First-principles data

Formula & Symmetry & Theory & Mean atomic volume [Å³/atom] & measured \\
\hline
CuInSe2 & I-42m & LDA+U & 24.2 & CuInSe2 (I-42d): volume 24.29 Å³/atom (diffraction) \\
Pb$_{2}$Zr$_{3}$O$_{8}$ (lead zirconium oxide) & C2/m, monoclinic & MACE-MPA-0 (machine-learned potential) & 16.5 & - \\